Calculated properties

Calculations on SnAu<sub>2</sub>Ba<sub>2</sub> [Immm, No. 71] ((100)-plane biaxial strain: -3%) with mBEEF yield a density of states within about 0.2 eV of the Fermi level of 0.307 states/eV per atom.
With mBEEF, we obtain for infinite-layer CuSrO<sub>2</sub> (uniaxial [100] strain of +1.5%) a density of states within about 0.2 eV of the Fermi level of 0.181 states/eV per atom, a mean Fermi velocity of 6.745 10⁵ m/s, an energy relative to the unstrained cell of 1.411 meV/atom and a uniaxial stress, positive in tension of 2.852 GPa.
Calculations on Cu2AuBiSe4 [I-42m] with r2SCAN yield a volume of 25 Å³ per atom.
Calculations on SnCaS<sub>2</sub> [P4/mmm, No. 123] with PET-OMAD-S (machine-learned potential) yield an energy of formation of -1.3 eV per atom.
Calculations on ordered Ca<sub>2</sub>AsCl<sub>0.5</sub>I<sub>0.5</sub> [R-3m, No. 166] with PBEsol+D3(BJ) yield a hole mass (harmonic mean over directions) of 0.531 m_e.
Calculations on HfRuRhGa [F-43m] with PBEsol yield a volume of 15 Å³ per atom.
Calculations on Ag<sub>3</sub>Ni [C2/m, No. 12] with PBEsol yield a lattice constant a of 4.828 Å, a lattice constant b of 2.780 Å, a lattice constant c of 9.142 Å, a density of 10.51 g/cm³, a mean distance to the nearest neighbour of 2.679 Å and a mean distance from Ag to its 12 nearest neighbours of 2.795 Å.
With HSE06, we obtain for AgAlO2 [P63/mmc] a calculated band gap of 2.9 eV. Experiment gives AgAlO2 (β, cristobalite type) a band gap of 2.95 eV.
With vdW-DF-cx, we obtain for GaAl2N3 [P3m1] a calculated smallest direct gap of 3.142 eV. As measured, GaAl2N3 (alloy, P63mc) has a band gap of 4.87 eV (film, optical transmittance and reflectance).
Calculations on ZnCu<sub>2</sub>Ni [Fm-3m, No. 225] with optB88-vdW yield a volume of 12 Å³ per atom. Experiment gives ZnCu2Ni (P4/mmm) a volume of 12.01 Å³/atom (diffraction).
With PBEsol, we obtain for Al4P2AsSb [P3m1] a hole mass (harmonic mean over directions) of 0.279 m_e, a shear modulus (Hill average) of 37.07 GPa, a Young's modulus (Hill average) of 94.93 GPa, an elastic constant C11 of 126.8 GPa and an elastic constant C12 of 48.98 GPa.
With PBEsol, we obtain for YLaNa<sub>2</sub>Se<sub>4</sub> [P2/m, No. 10] a volume of 26 Å³ per atom.